Simulation summary

[DFT (PBEsol)] Al₂InGa₃Sb₆ (Cm): bulk modulus = 50 GPa
[HSE06 hybrid DFT] BN (P-6m2), sheet, 3 layers: electron affinity = 0.9 eV [expt.: BN (cubic, F-43m): electron affinity = -0.3 eV]
[SevenNet-0 (machine-learned potential)] ordered NiGe₀.₅Si₀.₅ (Pmn2₁), (100) facet, 8.4 Å thick layer: surface energy = 1.3 J/m2
[r2SCAN meta-GGA] Li₂AgIn (F4̄3m), (110) facet, 11.5 Å thick layer: density of states within about 0.2 eV of the Fermi level = 0.387 states/eV per atom
[DFT (PBEsol)] AuInTe2 (P3m1), Cd substituting for In, 1 in 9: lattice constant a = 4.520 Å, lattice constant c = 7.384 Å, mean distance from the doped site to its 4 nearest neighbours = 2.857 Å, change in volume per atom = -0.548 %
[AM05] HfVO4 (Cmmm), Ta substituting for Hf, 1 in 4 (remark: doubtful): density of states within about 0.4 eV of the Fermi level = 0.473 states/eV per atom, spin polarisation near the Fermi level = 99.06 %
[r²SCAN+rVV10] GeSb₂Se₄ (R3m): hole mass (harmonic mean over directions) = 0.150 m_e
[DFT (PBEsol)] CoNi2, (0001) film, about 12 Å thick ({111} on the underlying cubic axes), with Cu for the outermost Ni: work function = 5.1 eV
[DFT (PBEsol)] C15 YAl₂, neutral B interstitial defect, calculated in a cell of 24 atoms: largest shift of a host atom = 0.533 Å
[DFT (PBEsol)] monazite-type PbCrO₄, (001) facet, 10.4 Å thick layer (remark: doubtful): electron affinity = 5.6 eV
[DFT (PBEsol)] Ta₂W₂CN₃ (P3m1): formation energy = -0.7 eV/atom
[PBEsol+U] ilmenite CdTiO₃ (R3̄), N substituting for O, with 8.33% nitrogen: net spin moment of the cell = 1 μB, largest spin moment on one atom = 0.632 μB
[DFT-LDA] ZnAg3 (P63/mmc) (remark: doubtful): density of states within about 0.4 eV of the Fermi level = 0.326 states/eV per atom
[r2SCAN meta-GGA] TiMoAl₆ (C2/m), vanadium substituting for Mo, site fraction 1/6: substitution energy = 0.1 eV
[GFN1-xTB (tight binding)] LiTi₃S₆ (P3̄m1), Pb substituting for Ti (site 2 of 2), site fraction 1/9 (remark: doubtful: it relaxed to a cell whose proportions differ from the given one's by over 8%): density of states within about 0.4 eV of the Fermi level = 0.897 states/eV per atom
[r2SCAN meta-GGA] CsI (Fm-3m), (001) surface, 15.6 Å film: mean distance to the nearest neighbour = 3.861 Å, distance between the film's outermost nuclei = 11.67 Å, shortest distance between two atoms = 3.849 Å
[r²SCANh] SrCd₂P₂ (C2/m): theoretical band gap = 1.8 eV [expt.: SrCd2P2 (P-3m1): band gap = 1.29 eV (a direct gap, at 298 K, by photoluminescence, on a powder)]
[HSE06@PBE] CuPt-ordered Ga2PAs (R3m), (11-20) surface, 8.0 Å film: electron affinity = 3.7 eV
[DFT (PBE)] HfZrMo₂C₄ (C2/m), (010) facet, 4.7 Å thick layer: density of states within about 0.2 eV of the Fermi level = 0.381 states/eV per atom
[MACE-MPA-0 (machine-learned potential)] Sr₂TiSnO₆ (I4/m), (100) facet, 5.5 Å thick layer: surface energy = 0.9 J/m2
[PW91] Ta6C2N (P312), neutral C vacancy (site 2 of 2), 27-atom cell: density of states within about 0.4 eV of the Fermi level = 0.375 states/eV per atom
[DFT (PBEsol)] Ag₂Ni₃Sn₂ (C2/m): density of states within about 0.2 eV of the Fermi level = 0.609 states/eV per atom
[DFT (PBEsol)] Mo (Im3̄m), substitutional Sn, site fraction 1/32: substitution energy = 0.4 eV
[rigid-ion Morse (force field)] B4 MgO, (112̄0) facet, 9.9 Å thick layer: surface energy = 1.3 J/m2 [expt.: MgO (Fm-3m): surface energy = 1.2 J/m² (298 K)]
[rSCAN] HfTa₂Ge₂Si₄, (001) slab, thickness ≈ 13 Å, indices referred to the ordered cell, Ga substituted for the outermost Si: theoretical band gap = 0.0 eV
[r2SCAN meta-GGA] Bi₂Sb₂S₃Te₃, 2D sheet: electron affinity = 4.7 eV
[r²SCAN+rVV10] LiBiCl₂Br₂ (Cmmm), 2D sheet, 3-layer-thick film: electron affinity = 4.0 eV
[DFT (PBE)] PdTe2 (Pa-3), (001) surface, 6.7 Å film: mean distance to the nearest neighbour = 2.717 Å, distance between the film's outermost nuclei = 5.176 Å, shortest distance between two atoms = 2.716 Å
[r²SCAN+rVV10] Sn2SSe3 (Pm), sheet, 1 layer: hole mass (harmonic mean over directions) = 0.405 m_e
[r2SCAN meta-GGA] HfGeSi₄N₈ (I4̄): theoretical widest gap near the Fermi level = 3.045 eV, theoretical gap between filled and empty levels = 3.045 eV
[DFT (PBE)] AuCd-type MoPt, (100) facet, 9.0 Å thick layer: density of states within about 0.2 eV of the Fermi level = 0.956 states/eV per atom
[DFT (PBEsol)] BaN₂ (C2/c), C substituting for N, site fraction 1/16: density of states within about 0.4 eV of the Fermi level = 0.479 states/eV per atom